Within DFT (LDA), CuBiO2 (P6_3/mmc) (remark: without LO-TO splitting) is found to have a highest zone-center phonon of 719 cm-1.

Within DFT (PBEsol), AuAg3CsRbP2 (Cm) (remark: without LO-TO splitting) is found to have a highest zone-center phonon of 427 cm-1.

Within PET-MAD-S 1.6 (machine-learned potential), akimotoite (MgSiO3) (R-3) (+0.75% uniaxial strain along [1-100]) is found to have an energy relative to the unstrained cell of 0.584 meV/atom and a uniaxial stress, positive in tension of 2.841 GPa.

Mg3YCa2 (P4/mmm) was studied in MS-B86bl, where its formation energy equals -0.07 eV/atom.

When InSe (rhombohedral, R3m) is measured, the density is 5.59 g/cm³. rock-salt InSe was studied in r2SCAN+D3(BJ), where its density equals 6.514 g/cm³, its mean distance to the nearest neighbour equals 2.912 Å, its lattice constant a equals 5.825 Å and its shortest distance from In to another atom equals 2.912 Å.

Within HISS, Mo3FeV4 (Fmmm) (remark: without LO-TO splitting) is found to have a highest zone-center phonon of 334 cm-1.

ordered Mg0.4Zn0.6S0.2Se0.8 (R3m) was studied in DFT (PBEsol), where its hole mass (harmonic mean over directions) equals 0.304 m_e, its shear modulus (Hill average) equals 22.07 GPa, its Young's modulus (Hill average) equals 58.88 GPa, its elastic constant C11 equals 96.04 GPa and its elastic constant C12 equals 43.62 GPa.

HfMgF6 (C2/m) was studied in HSE06+BSE, where its binding energy of the lowest direct exciton equals 3.625 eV, its energy of the lowest bright exciton equals 7.069 eV and its refractive index at 589 nm with excitons equals 1.475.

Measurements on unstrained Si3N4 (P31c) find an optical gap of 5.6 eV (powder, diffuse reflectance edge). Within GFN1-xTB (tight binding), alpha-Si3N4 (P31c) (+4.5% (11-20) biaxial strain) is found to have a calculated smallest direct gap of 4.438 eV.

Within SevenNet-0 (machine-learned potential), ordered Sc0.25Ga0.5Al0.25N (Pmm2) is found to have a lowest optical phonon at the zone centre (negative if imaginary) of 137.4 cm⁻¹.

Within PET-MAD-S 1.6 (machine-learned potential), GaAgCsFrF6 (F-43m) is found to have a formation energy of -2.71 eV/atom.

InCu2Ba2 (Immm) was studied in DFT (PBEsol), where its elastic Debye temperature equals 174.1 K.

In experiments on TiN (Fm-3m), the volume is 9.49 Å³/atom (diffraction). Within DFT (LDA), rock-salt TiN is found to have a volume of 9.1 Å³/atom.

Within DFT (PBEsol), Zn3Cu2O5 (R3m) (with the lattice vectors of Cd2Zn3O5) (remark: without LO-TO splitting) is found to have a highest zone-center phonon of 391 cm-1.

Within DFT (r2SCAN), ordered Cs0.5K0.5Se0.5S0.5 (P3m1) is found to have a formation energy of -1.12 eV/atom.

Experiment gives RuTi (Pm-3m) a formation enthalpy of -154 kJ/mol (by calorimetry). Within DFT (r2SCAN), RuTi (P4/mmm) is found to have a formation energy of -0.85 eV/atom.